DFT results

Al₃Cu₂ (space group I4/mmm) by AM05 => average volume per atom 13.8 Å³ per atom
AuRh₂ (space group P-3m1) by PBEsol => average volume per atom 14.7 Å³ per atom
V₂TiHfGe₂ (space group Cmmm) by PET-OMAD-S (machine-learned potential) => average volume per atom 15.4 Å³ per atom
NbCsRb₂O₄ (space group Fmm2) by PBEsol => average volume per atom 24.4 Å³ per atom
Rb2CuNiCl6 (space group P-3m1), +2% biaxial strain in the (0001) plane by MACE-MPA-0 (machine-learned potential) => average volume per atom 27.2 Å³ per atom
Ga₂Mn₂Y₂Ge (space group C2/m) by PBEsol => average volume per atom 18.2 Å³ per atom
IrLaSbO₆ (space group P312) by r2SCAN => average volume per atom 14.0 Å³ per atom
Co5Ni6Al (space group Immm) by PBEsol => average volume per atom 10.6 Å³ per atom
Mg3Cd3S4Se2 (space group P3m1), -1.5% biaxial strain in the (0001) plane by GAM => average volume per atom 25.9 Å³ per atom
LiNa₂AsSe₄ (space group I-4) by WC => average volume per atom 25.2 Å³ per atom
mercuric chloride (space group Fm-3m) by HSE06+D3 => average volume per atom 23.6 Å³ per atom [measured: HgCl2 (Pnma): volume 27.37 Å³/atom (diffraction)]
Si₅C₃ (space group P-4m2), external pressure of 3 GPa by non-SCC DFTB (tight binding) => average volume per atom 13.5 Å³ per atom